{"formula": "MoAsP", "sg": "C2/m", "xc": "LDA", "mean density of states in a window of roughly ±0.2 eV centred on EF [states/eV per atom]": 0.350}
{"formula": "Ir₂B₃", "sg": "P6₃/mmc", "xc": "SCAN+rVV10", "mean density of states in a window of roughly ±0.2 eV centred on EF [states/eV per atom]": 0.188}
{"formula": "Pd3TeS3Se2", "sg": "P3m1", "case": "on the lattice of Pt3TeS3Se2", "xc": "HSEsol", "mean density of states in a window of roughly ±0.2 eV centred on EF [states/eV per atom]": 0.219}
{"formula": "LaPdGa", "sg": "P6̄m2", "xc": "PBEsol", "mean density of states in a window of roughly ±0.2 eV centred on EF [states/eV per atom]": 0.812, "average electron speed at the Fermi level [10⁵ m/s]": 4.370, "polycrystalline shear modulus in the Voigt-Reuss-Hill approximation [GPa]": 15.46, "isotropic Young's modulus in the Voigt–Reuss–Hill (VRH) scheme [GPa]": 43.54, "elastic stiffness c11 [GPa]": 127.3, "elastic stiffness c12 [GPa]": 108.5}
{"formula": "TiGeSi", "sg": "Cmmm", "xc": "PBEsol", "mean density of states in a window of roughly ±0.2 eV centred on EF [states/eV per atom]": 0.861, "polarization-averaged intraband plasma energy [eV]": 5.311, "(ρλ)_avg over directions [10⁻¹⁶ Ω m²]": 8.799}
{"formula": "FeB-type TiSi", "sg": "Pnma", "xc": "r2SCAN+D3(BJ)", "mean density of states in a window of roughly ±0.2 eV centred on EF [states/eV per atom]": 0.267}
{"formula": "β-zirconium monosilicide", "case": "+1% biaxial strain in the (010) plane", "xc": "LAK", "mean density of states in a window of roughly ±0.2 eV centred on EF [states/eV per atom]": 0.275}
{"formula": "NbIr2Cu", "sg": "P4/mmm", "xc": "MGGAC", "mean density of states in a window of roughly ±0.2 eV centred on EF [states/eV per atom]": 0.235, "average electron speed at the Fermi level [10⁵ m/s]": 5.660}
{"formula": "Co2MnNiB2", "sg": "Fmm2", "xc": "r2SCAN+rVV10", "mean density of states in a window of roughly ±0.2 eV centred on EF [states/eV per atom]": 0.297, "near-EF spin polarization [%]": -26.98, "maximum site-projected spin moment [Bohr magnetons]": 3.157}
{"formula": "ThCr2Si2-type LaCo₂P₂", "xc": "HSE06", "mean density of states in a window of roughly ±0.2 eV centred on EF [states/eV per atom]": 0.442, "near-EF spin polarization [%]": 7.28, "maximum site-projected spin moment [Bohr magnetons]": 0.947, "experimental value": "ordered moment 0.46 μB (single crystal, for Co, 2 K, spontaneous magnetisation per Co)"}
{"formula": "V₅W₃", "sg": "Cmmm", "case": "on the lattice of Ta5W3", "xc": "HSE06", "mean density of states in a window of roughly ±0.2 eV centred on EF [states/eV per atom]": 1.175}
{"formula": "rhombohedral LaCuO₃", "xc": "MS2", "mean density of states in a window of roughly ±0.2 eV centred on EF [states/eV per atom]": 0.258}
{"formula": "V5RuSi2", "sg": "P-4m2", "xc": "HSE06", "mean density of states in a window of roughly ±0.2 eV centred on EF [states/eV per atom]": 0.356}
{"formula": "Hf2ZrTiN4", "sg": "Pmm2", "xc": "HSE06", "mean density of states in a window of roughly ±0.2 eV centred on EF [states/eV per atom]": 0.271}
{"formula": "Sr₂Cd₃O₅", "sg": "Immm", "xc": "PBEsol", "mean density of states in a window of roughly ±0.2 eV centred on EF [states/eV per atom]": 0.091}
{"formula": "Ca₄AuZn", "sg": "P4/mmm", "xc": "PBEsol", "mean density of states in a window of roughly ±0.2 eV centred on EF [states/eV per atom]": 0.876, "polycrystalline shear modulus in the Voigt-Reuss-Hill approximation [GPa]": 17.75, "isotropic Young's modulus in the Voigt–Reuss–Hill (VRH) scheme [GPa]": 44.46, "elastic stiffness c11 [GPa]": 59.26, "elastic stiffness c12 [GPa]": 18.69, "elastic stiffness c13 [GPa]": 18.03}
{"formula": "ordered In₁.₅Ga₀.₅S₂Te", "sg": "Cm", "xc": "PBEsol+D3(BJ)", "mean density of states in a window of roughly ±0.2 eV centred on EF [states/eV per atom]": 0.086}
{"formula": "ZrTi₂Se₆", "sg": "P3̄m1", "case": "-1.2% uniaxial strain along [1-100]", "xc": "LDA", "mean density of states in a window of roughly ±0.2 eV centred on EF [states/eV per atom]": 0.289}
{"formula": "Hf₃Zn₂In", "sg": "P4/mmm", "xc": "LAK", "mean density of states in a window of roughly ±0.2 eV centred on EF [states/eV per atom]": 0.792}
{"formula": "ScIr₂In", "sg": "Fm3̄m", "case": "on the lattice of ScNi2In", "xc": "TM", "mean density of states in a window of roughly ±0.2 eV centred on EF [states/eV per atom]": 0.115}
{"formula": "NbGaN₂", "sg": "P3m1", "xc": "rVV10", "mean density of states in a window of roughly ±0.2 eV centred on EF [states/eV per atom]": 0.418, "average electron speed at the Fermi level [10⁵ m/s]": 3.679}
{"formula": "NbTa₂W₃", "sg": "P2/m", "xc": "PBEsol", "mean density of states in a window of roughly ±0.2 eV centred on EF [states/eV per atom]": 0.716, "polycrystalline shear modulus in the Voigt-Reuss-Hill approximation [GPa]": 81.80, "isotropic Young's modulus in the Voigt–Reuss–Hill (VRH) scheme [GPa]": 222.0, "polarization-averaged intraband plasma energy [eV]": 7.431, "(ρλ)_avg over directions [10⁻¹⁶ Ω m²]": 7.095, "νH": 0.357}
{"formula": "1T-palladium ditelluride", "case": "-2.25% uniaxial strain along [0001], other dimensions held", "xc": "LDA", "mean density of states in a window of roughly ±0.2 eV centred on EF [states/eV per atom]": 0.474, "average electron speed at the Fermi level [10⁵ m/s]": 6.925, "total energy per atom referenced to zero strain [meV atom⁻¹]": 3.345, "uniaxial tensile stress (negative in compression) [GPa]": -2.106}
{"formula": "TaNbAl", "sg": "I4mm", "xc": "rVV10", "mean density of states in a window of roughly ±0.2 eV centred on EF [states/eV per atom]": 1.046, "average electron speed at the Fermi level [10⁵ m/s]": 2.767}
{"formula": "CaMgAu₂", "sg": "P4/mmm", "xc": "PBEsol", "mean density of states in a window of roughly ±0.2 eV centred on EF [states/eV per atom]": 0.407, "average electron speed at the Fermi level [10⁵ m/s]": 7.989, "polycrystalline shear modulus in the Voigt-Reuss-Hill approximation [GPa]": 27.36, "isotropic Young's modulus in the Voigt–Reuss–Hill (VRH) scheme [GPa]": 72.76, "elastic stiffness c11 [GPa]": 87.06, "elastic stiffness c12 [GPa]": 61.46}
{"formula": "SrMgZnAl2", "sg": "I-4m2", "xc": "v2-sregTM", "mean density of states in a window of roughly ±0.2 eV centred on EF [states/eV per atom]": 0.445}
{"formula": "Zr2CSn", "sg": "R-3m", "xc": "vdW-DF2", "mean density of states in a window of roughly ±0.2 eV centred on EF [states/eV per atom]": 0.530, "average electron speed at the Fermi level [10⁵ m/s]": 4.856}
{"formula": "LaPtNiSn", "sg": "R3m", "xc": "SCAN+rVV10", "mean density of states in a window of roughly ±0.2 eV centred on EF [states/eV per atom]": 0.516, "average electron speed at the Fermi level [10⁵ m/s]": 5.413}
{"formula": "Mn2RuSi", "sg": "F-43m", "xc": "PBEsol+SOC", "remark": "doubtful", "mean density of states in a window of roughly ±0.2 eV centred on EF [states/eV per atom]": 0.431, "maximum site-projected spin moment [Bohr magnetons]": 3.003, "largest absolute orbital contribution to an atom's magnetic moment [Bohr magnetons]": 0.021}
{"formula": "Ba₂VS₂Se₂", "sg": "I4/mmm", "case": "on the lattice of Ba2TaS2Se2", "xc": "HSE06", "mean density of states in a window of roughly ±0.2 eV centred on EF [states/eV per atom]": 0.269, "near-EF spin polarization [%]": 98.87, "maximum site-projected spin moment [Bohr magnetons]": 1.680}
{"formula": "Mo₂P₃", "sg": "P6̄m2", "case": "+0.75% biaxial strain in the (0001) plane", "xc": "PBEsol", "mean density of states in a window of roughly ±0.2 eV centred on EF [states/eV per atom]": 0.223, "total energy per atom referenced to zero strain [meV atom⁻¹]": 1.428, "direction-averaged in-plane stress σip (positive for tension) [GPa]": 1.949}
{"formula": "ordered Hf₀.₂₅Zr₀.₂₅Ti₀.₅Si", "sg": "Pm", "xc": "AM05", "mean density of states in a window of roughly ±0.2 eV centred on EF [states/eV per atom]": 0.280}